Calculated properties

Formula, Symmetry, System, Method, Remark, Result, experiment
Zr₂HfPbSi₂O₁₂, C2, -, DFT (PBEsol), -, conduction-band effective mass 2.74 m_e, -
Hf₃SeS₄Te, -, 2D slab, PET-OMat-S (machine-learned potential), doubtful: the cell and its end members may not have kept one structure, mixing energy relative to isostructural Hf₃Se₅Te and Hf₃S₅Te sheets -0.507 meV/atom, -
β-GaSe, P63/mmc, "sheet, 2 layers", PBEsol+D3(BJ), -, cleavage energy 0.49 J m-2, -
intermetallic AgAl₆, R3̄, "Mg_Ag, 1 in 4", DFT (PBE), -, density of states within about 0.4 eV of the Fermi energy 0.379 states/eV per atom, -
ZrSSe, P3m1, "2D slab, 1 layer", PBE+D3(BJ), -, cleavage energy 0.42 J m-2, -
intermetallic Y₃Ag₂AuMg₃, Amm2, -, AM05, doubtful: it includes the strain energy of another functional's geometry, formation enthalpy -0.21 eV per atom, -
Na4AgCl5, Immm, "I substituting for Cl (site 2 of 3), 1 in 15", PW91, doubtful: it includes the strain energy of another functional's geometry, substitution energy 0.88 eV, -
epsilon-FeSi, P213, "(001) surface, 11.1 Å film", rSCAN, doubtful: it includes the strain energy of another functional's geometry, surface formation energy 2.65 J m-2, -
TiTaO4, I41md, -, DFT (r2SCAN), -, average volume per atom 11.3 Å^3/atom, -
LiAlF₄ (lithium aluminum fluoride), -, "slab model of the (110) surface, about 9 Å thick", DFT (r2SCAN), -, EA 2.62 eV, -
TiMoS4, P-6m2, "neutral Ti vacancy, 24-atom cell", revPBE, "doubtful: the cell, or its vacuum, may be too small for this result", density of states within about 0.4 eV of the Fermi energy 0.101 states/eV per atom, -
NbTaMo2, Fm-3m, "(110) surface, 9.0 Å film", DFT (PBE), -, calculated energy band gap 0.00 eV, -
YSc₆AlN₈ (yttrium scandium aluminum nitride), Fm3̄m, -, DFT (PBE), -, mass per unit volume 4.471 g/cm^3; avg. NN distance r_NN 2.225 Å; a-axis lattice constant 9.043 Å; Al–neighbour distance averaged over the 6 closest atoms 2.167 Å; Y–neighbour distance averaged over the 6 closest atoms 2.355 Å, -
rhombohedral Bi₂Se₃, R3̄m, "2D slab, 1 layer", GLLB-SC, -, calculated minimum direct energy gap 2.141 eV, "Bi2Se3 (tetradymite-type layered, R-3m): optical gap = 0.52 eV (few layers, film, 6 layers, optical absorption)"
perovskite CaRuO₃, -, -, HSE06+D3(BJ), -, calculated energy band gap 0.00 eV, "band gap = 0 eV (a metal, no gap)"
ordered Sn₀.₇₅Ge₀.₂₅O₂, Cmmm, "neutral V_Sn (site 1 of 2), 24-atom cell, from the pure elements", DFT (PBE), -, formation energy E_f 10.90 eV, -
SnSi₂CGe₂, Imm2, -, DFT (PBEsol), -, a-axis lattice constant 3.622 Å; lattice parameter b 3.845 Å; cell parameter along the c axis 16.48 Å; mass per unit volume 4.808 g/cm^3; avg. NN distance r_NN 2.231 Å; minimum atomic pair distance r_min 2.033 Å, -
Pb₃SSeTe(112̄0), P3m1, 8.9 Å film, hybrid DFT (HSE06), -, calculated energy band gap 1.75 eV, -
ScAlO3, R3c, -, MACE-MPA-0 (machine-learned potential), -, lowest q = 0 optical phonon frequency ν_opt (minus sign if imaginary) 224.8 cm^-1, -
ordered Cd₀.₅Zn₀.₅O(100), Pmn2₁, 10.2 Å film, HSE06@PBE, -, EA 5.01 eV, -
InSbSeTe₂, R3m, "neutral Te_In, 35-atom cell, from the pure elements", DFT (LDA), doubtful: it includes the strain energy of another functional's geometry, formation energy E_f 1.20 eV, -
ordered BaZr₀.₅Ti₀.₅O₃, P4/mmm, -, MACE-MPA-0 (machine-learned potential), -, bulk modulus B_0 155 GPa, -
In₂AsN, P4̄m2, -, DFT (PBE), -, mass per unit volume 5.982 g/cm^3; avg. NN distance r_NN 2.360 Å; As–neighbour distance averaged over the 4 closest atoms 2.604 Å; N–neighbour distance averaged over the 4 closest atoms 2.278 Å, -
TiMoNH(112̄0), R3m, 7.4 Å film, DFT (PBE), -, height difference between the highest and lowest nuclei in the film 6.006 Å; minimum atomic pair distance r_min 1.912 Å, -